DFT results

Compound	Space group	System	Method	Remark	Result	experiment
ordered Cd0.8Hg0.2O	C2/m, no. 12	nitrogen atom occupying an oxygen lattice site (N_O) (next to 6 Cd), 1 in 15	HSE06	doubtful: a missing or small moment may come from starting with too little spin, or none	D(E) averaged from about 0.4 eV below to about 0.4 eV above E_F 0.238 states/eV per atom	-
(110) Pt3Ba2 surface	Cmce, no. 64	9.7 Å film	BEEF-vdW	doubtful: it includes the strain energy of another functional's geometry	specific surface energy 0.83 J/m²	-
(100) In2Au3Pt surface	C2/m, no. 12	19.0 Å film	HSE06	-	vacuum work function 4.42 eV	-
BiCuCa	P31m, no. 157	neutral calcium vacancy (V_Ca), 27-atom cell, from the pure elements	PET-OMat-S (machine-learned potential)	-	E_form 1.93 eV	-
(110) NbTa2ZrN4 surface	P4mm, no. 99	8.8 Å film	r²SCAN	-	specific surface energy 1.35 J/m²	-
(110) Al5Co4Ir surface	P4/mmm, no. 123	8.1 Å film	PET-OMat-S (machine-learned potential)	-	specific surface energy 2.03 J/m²	-
BaSrCl4	R-3m	(11-20) surface, 10.0 Å film	PBEsol	-	E_vac − E_CBM 1.44 eV	-
(110) InLaMgSr surface	P4mm, no. 99	11.1 Å film	HSE06	-	calculated E_g 0.00 eV	-
(001) Ag3Au4La2 surface	Fmmm, no. 69	21.7 Å film	PBEsol	-	vacuum work function 3.96 eV	-
LaO2	P-1	-	HSE06	doubtful: the cell isn't fully relaxed	D(E) averaged from about 0.4 eV below to about 0.4 eV above E_F 0.250 states/eV per atom	-
epsilon-FeSi	P213	-	HLE17	-	calculated max. energy gap near E_F 0.227 eV; calculated E_LUMO − E_HOMO 0.227 eV	band gap = 0.07 eV (cubic B20, single crystal, infrared reflectivity)
ordered PbS0.2Te0.8	C2/m, no. 12	bismuth atom occupying a lead lattice site (Bi_Pb) (next to 6 Te), 1 in 15	revTPSS	doubtful: it includes the strain energy of another functional's geometry	substitution energy E_sub 0.88 eV	-
Sn2Ge4SeTe5	P3m1	Sb substituting for Sn (3-fold site), 1 in 6	PBEsol	-	cell length a 4.168 Å; c-axis length 21.31 Å; ⟨d_NN⟩ (dopant site, 3-fold coordination) 2.841 Å; relative change in volume per atom -0.737 %	-
MnCuSrGe2	I-4m2, no. 119	-	PET-OMat-S (machine-learned potential)	-	elastic constant C44 51.04 GPa; Hill-averaged Poisson ratio 0.225; polycrystalline longitudinal elastic wave velocity v_l 4.489 km s⁻¹; polycrystalline transverse sound velocity 2.675 km s⁻¹; Debye temperature from elastic constants 327.9 K	-
BiIn2Au2Sb	P-4m2, no. 115	tin atom occupying an indium lattice site (Sn_In) (site 1 of 2), 12.5% Sn	PBEsol	-	D(E) averaged from about 0.4 eV below to about 0.4 eV above E_F 0.399 states/eV per atom	-
ramsdellite TiO2	-	antimony atom occupying a titanium lattice site (Sb_Ti), 12.5% Sb	HSE06	-	calculated max. energy gap near E_F 3.404 eV; calculated E_LUMO − E_HOMO 0.000 eV	undoped TiO2 (phase not stated): band gap = 3.0 eV (bulk)